DFT results

Formula, Space group, Case, Functional, Result, experiment
GaVO4, Cmcm, -, LDA, calculated minimum vertical band gap 3.278 eV, -
Cd2TaN3, No. 12, +2.4% uniaxial deformation along [100], r²SCAN, E_strained − E_unstrained 4.593 meV atom⁻¹; tension-positive uniaxial stress 4.778 GPa, -
Pt3Ni5, P4/mmm, -, EAM (force field), G_VRH 57.48 GPa; modulus of elasticity (Hill average) 157.0 GPa; C11 287.9 GPa; C12 139.4 GPa; C13 176.2 GPa; C33 208.0 GPa, -
SnSi5C6, No. 146, -2% uniaxial deformation along [0001], GFN1-xTB (tight binding), CBM effective mass 0.61 m_e, -
sulfur(VI) oxide, No. 14, "(001) plane strained biaxially by +3%, remaining dimensions unchanged", r2SCAN+D3(BJ), ⟨dNN⟩ 1.459 Å; shortest O–neighbor distance in the first coordination shell 1.402 Å; maximum first-shell O–neighbour separation r_max 1.633 Å, -
stannite-type CZGeSe, -, +1% uniaxial deformation along [110], GGA-PBEsol, atomic volume 21 Å³ per atom, unstrained Cu2ZnGeSe4 (I-42m): volume 21.73 Å³/atom (diffraction)
B1 indium monoarsenide, -, 1 GPa, r²SCAN, unit cell dimension a 5.660 Å; calculated density 6.949 g/cm3; ⟨dNN⟩ 2.830 Å, "InAs (cubic, F-43m) at ambient pressure: density 5.667 g/cm³ (300 K)"
Hf3Ti3Ru4Ir2, P4/mmm, -, SevenNet-l3i5 (machine-learned potential), compression modulus 221 GPa, -
diindium trisulfide, No. 9, -, HSE06, unit cell dimension a 12.22 Å; length of lattice vector b 7.005 Å; unit cell dimension c 7.431 Å; calculated density 4.042 g/cm3; ⟨dNN⟩ 2.455 Å; conventional-cell β 122.7 °, "In2S3 (β, I41/amd): density 4.63 g/cm³ (300 K)"
4H-metallic silver, -, -, GGA-PBEsol, atomic volume 17 Å³ per atom, volume 18.04 Å³/atom (diffraction)
InGa3Al4N2P6, Cm, -, r²SCAN, unit cell dimension a 25.51 Å; length of lattice vector b 3.732 Å; unit cell dimension c 6.518 Å; calculated density 3.573 g/cm3; ⟨dNN⟩ 2.240 Å; conventional-cell β 104.7 °, -
CoGeOS, P4/nmm, -, r2SCAN+rVV10, atomic volume 17 Å³ per atom, -